Calculated properties

ordered AgMg0.5Hg0.5AsS3 (P1, triclinic) was studied in PET-OMat-S (machine-learned potential), where its lowest optical phonon at the zone centre (negative if imaginary) equals 27.50 cm⁻¹. Within DFT-PBE, GaBP2 (P-4m2, tetragonal) is found to have a density of 3.719 g/cm³, a mean distance to the nearest neighbour of 2.122 Å, a lattice constant a of 3.504 Å, a lattice constant c of 5.182 Å and a mean distance from the Ga site to its 4 nearest neighbours of 2.312 Å. Within DFT (LDA), Nb3Mo3Al2 (Pmm2, orthorhombic) is found to have a formation energy of -0.2 eV per atom. RuNb3O8 (Immm, orthorhombic) (in the unit cell of HfNb3O8) was studied in DFT-PBEsol, where its density of states within about 0.4 eV of the Fermi level equals 0.372 states/eV per atom. Within PBEsol+U, a two-dimensional (2D) nanosheet of ordered W0.5Mo0.5O3 (in-plane strain: +1.5%, biaxial) is found to have a calculated band gap of 0.4 eV. Within PET-OMat-S+D3(BJ) (machine-learned potential), ordered Hg0.5Zn0.5S0.5Te0.5 (Pmm2, orthorhombic) (under biaxial strain of +1.6% in the (001) plane) is found to have a lowest optical phonon at the zone centre (negative if imaginary) of 30.09 cm⁻¹. ordered Li2TiSi0.5Ge0.5O5 (P-4m2, tetragonal) (under biaxial strain of +3.6% in the (001) plane) was studied in DFT-PBEsol, where its lattice constant a equals 6.752 Å, its lattice constant c equals 4.151 Å, its density equals 3.371 g/cm³, its mean distance to the nearest neighbour equals 1.784 Å, its shortest distance from Li to its first shell of neighbours equals 2.041 Å and its longest distance from Li to its first shell of neighbours equals 2.063 Å. ordered Hf0.5Ti0.5O2 (Pmc2_1, orthorhombic) (under biaxial strain of +0.75% in the (100) plane) was studied in DFT-PBEsol, where its volume equals 19 Å³ per atom. Within DFT-PBEsol, Ga5AlAs6 (C222, orthorhombic) is found to have an electron effective mass of 0.03 electron masses. GaAl5P6 (Cm, monoclinic) (under biaxial strain of +1% in the (100) plane) was studied in PBE0@PBE, where its calculated smallest direct gap equals 3.247 eV. BiAlPAs (Pmm2) was studied in DFT-PBE (remark: without LO-TO splitting), where its highest zone-center phonon equals 378 cm⁻¹. Within DFT-PBE, orthorhombic perovskite strontium hafnate (Pnma, orthorhombic) (under biaxial strain of +1.2% in the (001) plane) is found to have a calculated band gap of 4.2 eV. Measurements on SrHfO3 (Pnma) find a band gap of 6.1 eV (film, spectroscopic ellipsometry). ordered Sr0.5Ca0.5RuO3 (I-42m, tetragonal) (pressurized to 12 GPa) was studied in DFT-PBEsol, where its lattice constant a equals 5.311 Å, its lattice constant c equals 7.729 Å, its density equals 6.487 g/cm³ and its mean distance to the nearest neighbour equals 2.026 Å. A sheet of In3Ga3Se2STe3 was studied in PW91 (remark: doubtful), where its ionization energy equals 4.8 eV. Within LDA+SOC, C15 ZrZn2 (Fd-3m, cubic) is found to have a density of states within about 0.2 eV of the Fermi level of 1.261 states/eV per atom. Within DFT (LDA), Pb2AlBiO6 (P4/mmm, tetragonal) is found to have a formation energy of -1.7 eV per atom.